DFT results

Ga3NAs2 in I-4m2, no. 119 was studied in PET-OMat-S (machine-learned potential), where its elastic tensor component C44 equals 57.47 GPa, its νH equals 0.244, its hardness (Vickers, empirical estimate) equals 7.295 GPa, its speed of sound (longitudinal, polycrystalline) equals 5.145 km/s, its transverse acoustic velocity vT in polycrystalline form equals 2.992 km/s and its elastic Debye temperature θD equals 369.5 K.
TlGaP2 in R3m was studied in PBEsol, where its calculated band gap Eg equals 0.00 eV.
Th2Zn17 in R-3m, no. 166 was studied in MACE-MPA-0 (machine-learned potential) (remark: without LO-TO splitting), where its ω_max(Γ) equals 217 1/cm.
WMo3Te8 in P-6m2 (+1% uniaxial strain along [0001]) was studied in rev-vdW-DF2, where its conduction-band effective mass equals 0.49 m₀.
tetragonal CsPb2Cl5 in I4/mcm, no. 140 (pressure: 3 GPa) was studied in PBE0, where its calculated lowest direct bandgap equals 5.598 eV.
Within MACE-MPA-0 (machine-learned potential), AuSbO2 in R-3m, no. 166 (remark: without LO-TO splitting) is found to have an ω_max(Γ) of 451 1/cm.
Within r²SCAN+D3(BJ), Ru3Pd2Ge2Si3 in Cmmm, no. 65 (pressure: 4.5 GPa) is found to have a D(E) averaged from about 0.2 eV below to about 0.2 eV above EF of 0.266 states/eV per atom.
Within rev-vdW-DF2, PbSnO2 in P4mm (+1.2% biaxial strain in the (001) plane) is found to have a lowest optical-branch frequency at the BZ center (negative for an imaginary mode) of 95.96 1/cm.
Ta4Mo2RuCo in R-3m (-1% biaxial strain in the (0001) plane) was studied in PBEsol, where its magnetization M equals 0.14 Bohr magnetons per atom.
NbP in P-6m2, no. 187 was studied in r²SCAN, where its D(E) averaged from about 0.2 eV below to about 0.2 eV above EF equals 0.223 states/eV per atom and its ⟨vF⟩ equals 3.425 10⁵ m/s.
Pb2Hg2Se3Te in Pm, no. 6 was studied in MACE-MPA-0 (machine-learned potential), where its bulk modulus K equals 29 GPa.
IrNi3GeSi3 in Pm, no. 6 was studied in PET-MAD-S 1.6 (machine-learned potential), where its V/N equals 12.9 Å^3/atom.
In experiments on Si (diamond type, Fd-3m), the density is 2.33 g/cm³. R8 Si was studied in PBE, where its lattice parameter a equals 9.459 angstrom, its cell length c equals 5.664 angstrom, its crystallographic density Dx equals 2.550 g/cm³, its average nearest-neighbor distance ⟨dNN⟩ equals 2.368 angstrom, its shortest Si nearest-neighbour distance equals 2.363 angstrom and its distance from silicon to the furthest atom in its first coordination sphere equals 2.427 angstrom.
Within RPBE, La2AgZnSb4 in P-4m2 (-1% biaxial strain in the (001) plane) is found to have a V/N of 27.6 Å^3/atom.
When FeF2 (P42/mnm) is measured, a = 4.696, c = 3.308 Å (experiment column) and the density is 4.28 g/cm³ (rutile). Within PBEsol, FeF2 in P4_2/mnm, no. 136 (remark: not the ground state) is found to have a cell length c of 2.819 angstrom, a crystallographic density Dx of 4.428 g/cm³, an average nearest-neighbor distance ⟨dNN⟩ of 2.015 angstrom, a shortest Fe nearest-neighbour distance of 2.015 angstrom and a distance from iron to the furthest atom in its first coordination sphere of 2.072 angstrom.
Within PW91, BiGaN2 in R-3m, no. 166 is found to have a D(E) averaged from about 0.2 eV below to about 0.2 eV above EF of 0.075 states/eV per atom.